First-principles data

rock-salt LiCl by GGA-PBEsol -> formation energy -1.9 eV per atom; vs observed: formation enthalpy = -408.4 kJ/mol, or -2.116 eV/atom (cubic, 298 K)
Mg3Zn2O5 (magnesium zinc oxide) (space group No. 12) by SevenNet-l3i5 (machine-learned potential) -> bulk modulus B 156 GPa
GaSb-I, Ga-site Pb, 1 in 16 by PBE+D3(BJ) (remark: doubtful: it includes the strain energy of another functional's geometry) -> substitutional energy 1.2 eV
Ge2 Ir1 Ni3 Si2 (space group No. 107), neutral Ni-on-Ir antisite, 32-atom cell by r²SCAN -> N(E) within ~0.4 eV of EF 0.210 states/eV per atom
CoAl3 intermetallic (space group No. 123), (110)-oriented surface, 5.8 Å film by LDA (remark: doubtful) -> N(E) within ~0.2 eV of EF 0.787 states/eV per atom
TiPdSi2 (space group P21/m), (010) surface, 7.1 Å film by GGA-PBE -> mean nearest-neighbor separation 2.440 Å, slab thickness between the outermost nuclei 5.619 Å, minimum interatomic distance 2.339 Å
SnF4 (tin fluoride) (space group No. 139), F-site O (1-fold site), under +0.8% of biaxial strain in the (001) plane, 25% O by LDA -> net spin magnetic moment per cell 1 μB
PbSnSTe (space group Pmmn), (100) surface, 6.5 Å film by GGA-PBEsol -> work function φ 4.1 eV
GeSi5 (space group C2/m) by LDA -> average distance from Ge to its 4 nearest neighbors 2.376 Å
Al4 As1 Ga1 P4(11-20) surface (space group No. 160), 7.8 Å film by HSE06 -> theoretical E_gap 2.0 eV
NaSn5 (space group P-421m), W substituting for Na, 1 in 4 by MACE-MPA-0 (machine-learned potential) -> substitutional energy 3.7 eV
P2-NaCoO2 (space group No. 194), Co-site Mn, 1 in 8 by GGA-PBE -> max. atomic spin moment ms 2.311 μB
KHgSb (potassium mercury antimonide) (space group No. 194), neutral Hg vacancy, 24-atom cell by PW91 -> theoretical energy separation between the highest filled and lowest empty states 0.000 eV
AsI3 (space group P-31m), sheet, 3 layers by HSE06+D3(BJ) -> theoretical E_gap 2.6 eV; vs observed: bulk AsI3 (R-3): band gap = 2.08 eV (293 K, indirect, optical absorption)
LiCu3Al4O8 (space group C2), Pb substituting for Al (site 1 of 3), 1 in 8 by MACE-MPA-0 (machine-learned potential) -> substitutional energy 5.2 eV
Al4 C2 Si1(11-20) surface (space group No. 166), 8.9 Å film by r²SCAN -> N(E) within ~0.2 eV of EF 0.053 states/eV per atom
Se1 Te1 W1 (space group No. 156), W-site vanadium (site 1 of 4), 1 in 12 by PBE+D3(BJ) -> unit-cell edge length a 3.386 Å, c lattice constant 26.29 Å, doped-site bond distance d_avg, averaged over the 6 nearest neighbours 2.507 Å, change in cell volume per atom -0.466 %
B2 HfRu (space group No. 221) by PET-OMAD-S (machine-learned potential) -> average volume per atom 16 Å³/atom; vs observed: volume = 16.77 Å³/atom (diffraction)
Br2 Cl3 K5(100) surface (space group No. 12), 13.3 Å film by GGA-PBE -> theoretical minimum direct band gap 3.832 eV
MgZnO2 (magnesium zinc oxide) (space group No. 156), (11-20)-oriented surface, 6.5 Å film by PET-OMat-S (machine-learned potential) -> surface energy per unit area 1.1 J/m^2
HfZrO4 (hafnium zirconium oxide) (space group No. 7) by MACE-MPA-0 (machine-learned potential) -> HfO2–ZrO2 mixing energy (Pca21 endmembers as reference) 1.941 meV/atom
B1 H8 Na1 O7 (space group No. 2), neutral H vacancy (site 2 of 8), 34-atom cell by LDA -> theoretical width of the largest electronic gap close to EF 3.305 eV, theoretical energy separation between the highest filled and lowest empty states 0.522 eV
Ni2CuAl3 intermetallic (space group No. 65), neutral Cu vacancy, 24-atom cell, from the pure elements by GGA-PBE (remark: doubtful: it includes the strain energy of another functional's geometry) -> defect formation enthalpy ΔHf 0.2 eV
Ge1 Na4 O2 S4 Si1 (space group No. 8) by PBEsol+D3(BJ) -> hole effective mass mh* harmonically averaged over directions 1.766 m0
InAl2N3 (indium aluminum nitride) (space group No. 156), (11-20)-oriented surface, 6.5 Å film by GGA-PBE -> electron affinity 4.1 eV
IrNiGaBi intermetallic (space group No. 31), (010)-oriented surface, 10.5 Å film by WC (remark: doubtful: it includes the strain energy of another functional's geometry) -> surface energy per unit area 1.5 J/m^2
B3 AlP(110) surface, 13.6 Å film by HSE06@PBE -> E_vac − E_VBM 6.2 eV
Ga3Al2Sb5 (space group Imm2), (100) surface, 8.7 Å film by r²SCAN -> electron affinity 4.0 eV
RhCo3Ni intermetallic (space group No. 44) by GGA-PBE -> N(E) within ~0.4 eV of EF 1.206 states/eV per atom, electron spin polarization in an energy window around EF -42.04 %, max. atomic spin moment ms 1.745 μB
NbTaMo2 (space group Fm-3m), (110) surface, 9.0 Å film by GGA-PBEsol -> work function φ 4.6 eV
Ag4 B1 C3 (space group No. 187) by r²SCAN (remark: doubtful: the cell and its end members may not have kept one structure) -> AgB–AgC mixing energy (P63/mmc endmembers as reference) -55.09 meV/atom
AgCuIn4 intermetallic (space group No. 97), (100)-oriented surface, 10.2 Å film by PET-MAD-S 1.6 (machine-learned potential) -> surface energy per unit area 0.6 J/m^2